Simulation summary

crystal	space group	functional	result	observed
YTaO4	#4	DFT-PBE	volume 12.1 Å³/atom	YTaO4 (P2/c): volume 12.25 Å³/atom (diffraction)
AgCuGeSe3	#8	DFT-PBE	shortest distance between two atoms 2.389 Å	-